DFT results

AgLaBaS3 in Cmcm, no. 63 | HSE06 hybrid DFT | V/N: 26 A^3/atom
CuBaO2 in Cmcm, no. 63 | MACE-MPA-0 (machine-learned potential) | V/N: 17 A^3/atom
NiYAs in P6_3/mmc, no. 194 | r2SCAN meta-GGA | unit-cell parameter a: 4.019 Å | lattice constant c: 7.774 Å | ρ: 6.795 g/cc | average nearest-neighbor distance: 2.556 Å
ZnS in P3m1, no. 156, under biaxial strain of +2.4% in the (0001) plane | r2SCAN meta-GGA | total (electronic + ionic) dielectric constant: 9 [measured: unstrained ZnS (sphalerite, F-43m): static permittivity = 8.3 (at 10^12 Hz)]
PdNb3 in Pm-3n, no. 223 | DFT (PBEsol) | incompressibility: 202 GPa
RbB2NbO6 in R-3, no. 148, lattice parameters set to KB2NbO6 values | AM05 | calculated band gap Eg: 2.5 eV
SnV in I4/mmm, no. 139 | DFT (PBEsol) | DOS within ~0.2 eV of EF: 0.740 states/eV per atom | mean Fermi velocity ⟨vF⟩: 3.098 10⁵ m/s | direction-averaged Drude plasma frequency: 3.519 eV | ab-plane unscreened plasma frequency: 4.171 eV | intraband plasma frequency ωp (E ∥ c): 1.540 eV | product of resistivity and electron mean free path, averaged over directions: 14.34 10⁻¹⁶ Ω m²
B2PAs in I-42d, no. 122 | PBEsol on HSE06 bands + SOC | mean mobility of electrons over crystal directions at room temperature: 1631 cm² V⁻¹ s⁻¹ | electron mobility in the ab plane at room temperature: 2219 cm² V⁻¹ s⁻¹ | 300 K electron mobility along the crystallographic c-axis: 455.3 cm² V⁻¹ s⁻¹ | mean electron mobility in the plane of strain at room temperature: 1337 cm² V⁻¹ s⁻¹ | electron drift mobility at room temperature, perpendicular to the strain plane: 2219 cm² V⁻¹ s⁻¹ | directionally averaged hole mobility at room temperature: 1310 cm² V⁻¹ s⁻¹
BiAsSeTe2 in P2/m, no. 10 | rVV10 | incompressibility: 35 GPa
SnIn2ZnN4 in I-42m, no. 121 | MACE-MPA-0+D3(BJ) (machine-learned potential) | V/N: 15 A^3/atom
ordered WReTe0.5S0.5Se3 in Pm, no. 6 | DFT-LDA (remark: doubtful: it includes the strain energy of another functional's geometry) | formation energy: -0.4 eV atom⁻¹
Al2AuAgO4 in P-6m2, no. 187, [0001] axis strained by +3%, remaining dimensions unchanged | ωB97X | calculated band gap Eg: 6.2 eV
MgO in P4_2/mnm, no. 136, -0.5% strain applied along the [110] axis | BLYP+D3 | V/N: 13 A^3/atom [measured: unstrained MgO (Fm-3m): volume = 9.34 Å³/atom (296 K, diffraction)]
Mo2TaZr in Fm-3m, no. 225, lattice parameters set to ZrTaNb2 values | TM | DOS within ~0.2 eV of EF: 1.355 states/eV per atom | mean Fermi velocity ⟨vF⟩: 4.558 10⁵ m/s
ordered Al0.25In0.75O in Amm2, no. 38 | RPA@r2SCAN | formation energy: -1.8 eV atom⁻¹
HfCd2O4 in C2/m, no. 12, under biaxial strain of +2.25% in the (001) plane | r2SCAN+rVV10 | V/N: 14 A^3/atom
W3Nb in Immm, no. 71 | r2SCAN meta-GGA | ρ: 16.33 g/cc | average nearest-neighbor distance: 2.757 Å | unit-cell parameter a: 3.196 Å | b lattice parameter: 4.524 Å | lattice constant c: 9.061 Å | shortest W nearest-neighbor distance: 2.753 Å
CrCo2Al in Fm-3m, -1% biaxial strain in the (001) plane | PBEsol+DMFT | largest long-lived d-shell local moment in the paramagnetic state: 2.167 Bohr magnetons | maximum short-time (τ = 0) d-shell moment: 2.794 Bohr magnetons
Li5HF4 in R-3m, no. 166, under biaxial strain of +2% in the (0001) plane | DFT (PBEsol) | energy relative to the unstrained structure: 3.046 meV/atom | mean in-plane normal stress in the tension-positive convention: 2.919 GPa
Cu4BaAs2 in Cmmm, no. 65, at 5 GPa | optB86b-vdW | DOS within ~0.2 eV of EF: 0.377 states/eV per atom
ordered Hf0.8Zr0.2 in I4/m, no. 87 | r2SCAN meta-GGA | ρ × λ parallel to the c axis: 9.887 10⁻¹⁶ Ω m²
Al4GaN5 in Immm, -1.2% biaxial strain in the (001) plane | DFT (PBEsol) | total (electronic + ionic) dielectric constant: 21
Sc2MgSiO6 in R-3, no. 148 | r2SCAN50+SOC | calculated minimum direct energy gap: 10.22 eV
Al5In2P7 in I-4m2, no. 119 | DFT (PBEsol) | formation energy: -0.5 eV atom⁻¹
ordered CoGa0.5Al0.5 in P4/mmm, no. 123 | r2SCAN meta-GGA | phonon contribution to the basal-plane electrical resistivity at room temperature: 4.621 μΩ·cm | c-axis ρe-ph at room temperature: 6.042 μΩ·cm | e-ph coupling constant: 0.077 | electronic mean free path at room temperature: 52.29 nm
SnSTe in I2_12_12_1, no. 24, [100] axis strained by -3%, remaining dimensions unchanged | DFT (PBEsol) | softest optical mode frequency at q = 0 (negative if unstable): -32.94 cm-1
CuScSi in P6_3/mmc, no. 194, under biaxial strain of -0.8% in the (0001) plane | r2SCAN meta-GGA | strain perpendicular to the (0001) plane: 1.104 %
ordered In0.4Ga0.6N in I-4m2, no. 119 | r2SCAN meta-GGA | softest optical mode frequency at q = 0 (negative if unstable): 87.42 cm-1
BiCuTe in Pmn2_1, no. 31 | r2SCAN meta-GGA | formation energy: 0.0 eV atom⁻¹
LuOH in R-3m, no. 166 | HSE06 hybrid DFT | me*: 0.70 mₑ
Mg3CdO4 in P3m1 | HSE06 hybrid DFT | calculated band gap Eg: 2.6 eV
AuHgRbS2 in Cmme, no. 67 | HSE06 hybrid DFT | formation energy: -0.6 eV atom⁻¹